First-principles data

Compound; Space group; System; Theory; Remark; Result; expt.
Mg2AgAlSe4; I-42m; -; HISS; -; Debye temperature from elastic constants 245.3 K; -
AsSeCl; P3m1; at a pressure of 4 GPa; HSE06+D3; -; calculated min. direct gap 1.521 eV; -
Ca3BeN2O; P4/mmm; -; PBEsol on HSE06 bands+SOC; -; "direction-averaged μ_e at 300 K 136.0 cm² V⁻¹ s⁻¹; basal-plane component of the electron mobility tensor at 300 K 128.6 cm² V⁻¹ s⁻¹; μ_e along c at 300 K 150.6 cm² V⁻¹ s⁻¹"; -
AlBN2; Pmn21; (001) plane strained biaxially by -1.5%, remaining dimensions unchanged; HSE06; -; calculated min. direct gap 6.266 eV; -
4H-silicon carbide; P63mc; -; HSE06+BSE; -; index of refraction n at a wavelength of 589 nm accounting for electron-hole attraction 2.702; refractive index = 2.64 (4H, at 600 nm)
zinc-blende ZnS; F-43m; +3% uniaxial strain along [110], other dimensions held; mTASK; -; calculated min. direct gap 3.868 eV; unstrained ZnS (sphalerite, F-43m): band gap = 3.54 eV (298 K)
MgGeSe2; P-3m1; -; PBEsol; -; volume 21 Å³ per atom; -
Sn4SSeTe2; R-3m; -; AM05; -; volume 28 Å³ per atom; -
Ta2SiP3; P-4m2; -; MACE-MPA-0 (machine-learned potential); without LO-TO splitting; maximum zone-center phonon frequency (no LO-TO splitting) 267 cm⁻¹; -
PbZn3S2Se2; Pm; -; r2SCAN; -; ΔH_f -0.7 eV per atom; -
CsBaCO3F; P-6m2; -; SevenNet-l3i5 (machine-learned potential); -; volume 21 Å³ per atom; -
NaLaVO4; P4/nmm; -; optB88-vdW; not the ground state; "density of states N(E) averaged over approximately E_F ± 0.4 eV 0.400 states/eV per atom; spin polarisation of the electronic states near the Fermi level 74.40 %; largest single-site spin moment (m_max) 0.846 μB"; -
M'-LuTaO4; P2/c; +2.4% biaxial strain in the (100) plane; r2SCAN; -; "cell length a 4.983 Å; lattice parameter b 5.557 Å; c-axis lattice parameter 5.359 Å; crystal density 9.442 g/cc; average nearest-neighbor distance 1.975 Å; shortest bond length from Ta to its first coordination sphere 1.876 Å"; "LuTaO4 (M'-type fergusonite, P2/a, P2/c): a = 5.237, b = 5.424, c = 5.058 Å (ceramic, P2/a setting, powder XRD, on the paper's own axes); unstrained LuTaO4 (phase not stated): density = 9.75 g/cm³"
Sc2Se3 (scandium(III) selenide); R-3m; -; rev-vdW-DF2; -; volume 24 Å³ per atom; -
Pd3Zn; Pm-3m; under biaxial strain of -1.5% in the (001) plane; r²SCAN+rVV10; -; "density of states N(E) averaged over approximately E_F ± 0.2 eV 0.982 states/eV per atom; mean carrier speed at the Fermi energy 3.683 10⁵ m/s"; -
Mg2Zn4S5Se; Pmm2; -; HSE06; -; calculated min. direct gap 1.248 eV; -
Sn2STeSe2; Cm; -; HSE06+D3(BJ); -; calculated bandgap energy 1.7 eV; -
MnTe (manganese telluride); P42/mnm; -; SevenNet-0 (machine-learned potential); not the ground state; min. optical phonon freq. at Γ (imag. as negative) 16.73 cm⁻¹; -
Co2Ni3Ag; P4/mmm; -; MACE-MPA-0 (machine-learned potential); -; volume 12 Å³ per atom; -
Sr4SbTe2Cl; I4/mmm; -; mBEEF; -; ΔH_f -1.9 eV per atom; -
Fe3Mo3Pt2; R32; -; PBEsol; -; volume 14 Å³ per atom; -
cubic double perovskite strontium aluminum tantalate; -; under biaxial strain of +2% in the (110) plane; PET-OMat-S+D3(BJ) (machine-learned potential); -; volume 12 Å³ per atom; -
ScMn2Si2; I4/mmm; keeping the ErMn2Si2 lattice; LDA; -; "density of states N(E) averaged over approximately E_F ± 0.2 eV 0.618 states/eV per atom; spin polarisation of the electronic states near the Fermi level 3.60 %; largest single-site spin moment (m_max) 1.678 μB"; -
TiV2SiC4; P3m1; on the lattice of TiMo2SiC4; PBEsol; -; min. optical phonon freq. at Γ (imag. as negative) 124.9 cm⁻¹; -